DFT-r2SCAN run on CaMg2As2 (P-3m1) (remark: without LO-TO splitting) finished: top optical phonon = 284 cm⁻¹
DFT (LDA) run on NaAg2 (Fd-3m) (remark: without LO-TO splitting) finished: top optical phonon = 255 cm⁻¹
PET-MAD-S 1.6 (machine-learned potential) run on Sc3InN4 (Pm-3m) (remark: without LO-TO splitting) finished: top optical phonon = 528 cm⁻¹
PET-MAD-S 1.6 (machine-learned potential) run on PtPdAu2 (P2/m) (remark: without LO-TO splitting) finished: top optical phonon = 184 cm⁻¹
PET-OMAD-S (machine-learned potential) run on Au2Bi (Fd-3m), at 1 GPa (remark: without LO-TO splitting) finished: top optical phonon = 192 cm⁻¹
PET-OMat-S (machine-learned potential) run on L12 PdAu3 (Pm-3m), -3% uniaxial strain along [001] (remark: without LO-TO splitting) finished: top optical phonon = 161 cm⁻¹
DFT-PBEsol run on Ga3PAsSb (P3m1), in the In3PAsSb lattice (remark: without LO-TO splitting) finished: top optical phonon = 263 cm⁻¹
PET-OMat-S (machine-learned potential) run on rock-salt SiC, biaxial ε_∥ = +2%, (001) plane (remark: without LO-TO splitting) finished: top optical phonon = 509 cm⁻¹ [experiment: unstrained SiC (3-layer polytype, F-43m): highest zone-centre phonon = 795 cm⁻¹ (Raman)]
SevenNet-0+D3(BJ) (machine-learned potential) run on BSbO4 (I-4) (remark: without LO-TO splitting) finished: top optical phonon = 870 cm⁻¹
PET-OMat-S (machine-learned potential) run on RuCuAl2 (P4/mmm), biaxial ε_∥ = -1%, (100) plane (remark: without LO-TO splitting) finished: top optical phonon = 424 cm⁻¹
DFT-r2SCAN run on B2 RuSi, under uniaxial strain of -3% in the [110] direction (remark: without LO-TO splitting) finished: top optical phonon = 303 cm⁻¹
PET-OMat-S+D3(BJ) (machine-learned potential) run on GaSe (C2/m) (remark: without LO-TO splitting) finished: top optical phonon = 292 cm⁻¹ [experiment: GaSe (P-6m2): highest zone-centre phonon = 306 cm⁻¹ (Raman)]